Task: estimate the PBEsol result for calcium cyanamide (No. 166).
Answer: computed band gap 3.53 eV

Task: estimate the revTPSS result for SnSi₃ (No. 156) (at the lattice parameters of GeSi₃).
Answer: computed band gap 0.00 eV

Task: estimate the PW91 result for CsCl-type TaMo.
Answer: volume 16.9 Å³/atom

Q: What does PBEsol give for cubic BAs (F-43m) (at 8 GPa)?
A: The lattice constant a is 4.688 Å, the density is 5.529 g/cm³, the mean distance to the nearest neighbour is 2.030 Å, the shortest distance from As to its first shell of neighbours is 2.030 Å, the longest distance from As to its first shell of neighbours is 2.030 Å and the change in volume is -5.012 %.
When BAs (F-43m) at ambient pressure is measured, a = 4.78 Å (powder X-ray diffraction). When BAs (zincblende, F-43m) at ambient pressure is measured, the density is 5.22 g/cm³ (300 K).

Q: What does PBEsol give for α-Sn (Fd-3m) (+1% biaxial strain in the (001) plane, other dimensions held) (remark: without LO-TO splitting)?
A: The highest zone-center phonon frequency is 179 cm-1.
In experiments on Sn (alpha (diamond cubic), Fd-3m), the highest zone-centre phonon is 196.7 cm⁻¹ (film, 300 K, Raman mapping).

Task: estimate the PET-OMAD-S (machine-learned potential) result for dolomite-type MgCdC₂O₆ (No. 148).
Answer: volume 10.3 Å³/atom
In experiments on MgCdC2O6 (R-3), the volume is 10.30 Å³/atom (diffraction).

Task: estimate the PBEsol result for NaAg₃Cl₄ (No. 221).
Answer: shear modulus (Hill average) 10.95 GPa, Young's modulus (Hill average) 30.56 GPa, highest zone-centre vibration of the computed cell 220.6 cm⁻¹, energy of mixing from AgCl and NaCl in the Fm-3m structure -1.962 meV/atom, Poisson's ratio (Hill average) 0.396 and longitudinal speed of sound in a polycrystal 3.583 km/s

Q: What does r2SCAN give for beryllium (No. 194) (uniaxially strained by -1.2% along [0001])?
A: The resistivity times mean free path, ρλ (along c) is 24.31 10⁻¹⁶ Ω m², the energy relative to the unstrained cell is 1.550 meV/atom and the uniaxial stress, positive in tension is -4.972 GPa.

Task: estimate the r2SCAN result for HfC₂ (No. 191) (at the lattice parameters of HfB₂).
Answer: density of states within about 0.2 eV of the Fermi level 0.284 states/eV per atom and mean Fermi velocity 8.530 10⁵ m/s

Q: What does PET-OMAD-S (machine-learned potential) give for VZn₃ (No. 221) (at 2 gigapascals)?
A: The bulk modulus is 136 GPa.

Task: estimate the PBE result for HfZr₂CN₂ (No. 164).
Answer: formation energy -1.59 eV/atom

Task: estimate the PBEsol result for NiCuSn (No. 156).
Answer: density 8.724 g/cm³, mean distance to the nearest neighbour 2.492 Å, lattice constant a 3.053 Å, lattice constant c 5.680 Å and mean distance from the Sn site to its 12 nearest neighbours 2.858 Å

Q: What does PET-OMAD-S (machine-learned potential) give for Al₂NP (No. 166)?
A: The shear modulus (Hill average) is 53.88 GPa, the Young's modulus (Hill average) is 145.1 GPa, the elastic constant C11 is 206.0 GPa, the elastic constant C12 is 159.6 GPa, the elastic constant C13 is 89.34 GPa and the elastic constant C33 is 336.1 GPa.

Task: estimate the LDA result for hexagonal sodium antimonide ((0001) biaxial strain, ε = -1%).
Answer: mean electron effective mass 0.07 m_e

Q: What does GW (G0W0@PBE) give for SnGeSi₄ (No. 119) ((001) biaxial strain, ε = +1.5%)?
A: The computed smallest direct gap is 0.661 eV.

Task: estimate the LDA result for galena (PbS) (Fm-3m) (+3.6% biaxial strain in the (001) plane, other dimensions held).
Answer: computed band gap 0.19 eV
When unstrained PbS (Fm-3m) is measured, the band gap is 0.4 eV (bulk).

Task: estimate the PBE result for zinc-blende ZnSe (No. 216) ((001) biaxial strain, ε∥ = +2%, ε⊥ = 0).
Answer: energy relative to the unstrained cell 7.070 meV/atom and mean in-plane stress, positive in tension 2.292 GPa

Task: estimate the MEAM (force field) result for hcp Y (P63/mmc) (+1% biaxial strain in the (0001) plane).
Answer: lowest optical phonon at the zone centre (negative if imaginary) 98.80 cm⁻¹

Task: estimate the PET-OMAD-S (machine-learned potential) result for LiCu₂Si (No. 225).
Answer: shear modulus (Hill average) 49.90 GPa, Young's modulus (Hill average) 129.8 GPa, elastic constant C11 132.4 GPa, elastic constant C12 96.30 GPa, elastic constant C44 95.74 GPa and Poisson's ratio (Hill average) 0.300

Q: What does GW (G0W0@PBEsol) give for LiScS2 (R-3m)?
A: The computed smallest direct gap is 4.175 eV.

Task: estimate the SCAN result for zinc-blende gallium phosphide (No. 216) ((001) biaxial strain, ε = +1.2%).
Answer: computed band gap 1.65 eV
In the lab, unstrained GaP (F-43m) shows a band gap of 2.2 eV (surface-barrier photoresponse).

Q: What does r2SCAN give for Ru₂CuAl (No. 225)?
A: The formation energy is -0.10 eV/atom.

Q: What does PBEsol give for SnGeSSe (R3m) (+1.5% biaxial strain in the (0001) plane)?
A: The elastic constant C11 is 95.62 GPa, the elastic constant C12 is 29.35 GPa, the elastic constant C13 is 32.99 GPa, the elastic constant C33 is 58.26 GPa, the elastic constant C44 is -111.9 GPa and the energy relative to the unstrained cell is 2.702 meV/atom.

Task: estimate the r2SCAN result for InAl₂N₃ (No. 119).
Answer: volume 12.0 Å³/atom

Task: estimate the PBEsol result for rock-salt ScS (Fm-3m) (at 4 GPa) (remark: doubtful).
Answer: phonon-limited resistivity at 300 K 21.9 μΩ cm
When ScS (Fm-3m) at ambient pressure is measured, the resistivity is 20 μΩ cm (300 K).

Task: estimate the PET-OMat-S (machine-learned potential) result for TlInS2 (I4/mcm).
Answer: formation energy -0.53 eV/atom

Q: What does PBEsol give for CdZnSSe (P3m1)?
A: The elastic constant C33 is 118.0 GPa, the elastic constant C44 is 18.04 GPa, the Poisson's ratio (Hill average) is 0.344, the longitudinal speed of sound in a polycrystal is 4.158 km/s, the transverse speed of sound in a polycrystal is 2.029 km/s and the elastic Debye temperature is 236.9 K.

Q: What does AM05 give for alpha-Ti (P63/mmc) (at 4.5 GPa)?
A: The computed band gap is 0.00 eV.
When Ti (P63/mmc) at ambient pressure is measured, the band gap is 0 eV (a metal, no gap).

Q: What does PBEsol give for Cs2GeCl6 (Fm-3m) (remark: without LO-TO splitting)?
A: The highest zone-center phonon frequency is 295 cm-1.

Q: What does PBEsol give for kotulskite (PdTe) (P63/mmc) (+1.5% biaxial strain in the (0001) plane)?
A: The volume is 21.4 Å³/atom.
Measurements on unstrained PdTe (P63/mmc) find a volume of 21.17 Å³/atom (diffraction).

Task: estimate the PBEsol result for D022 TaAl3 (I4/mmm).
Answer: elastic constant C33 290.6 GPa, elastic constant C44 109.8 GPa, Poisson's ratio (Hill average) 0.189, longitudinal speed of sound in a polycrystal 6.397 km/s, transverse speed of sound in a polycrystal 3.962 km/s and elastic Debye temperature 520.6 K

Q: What does MACE-MPA-0 (machine-learned potential) give for TaWMoRh (F-43m)?
A: The bulk modulus is 291 GPa.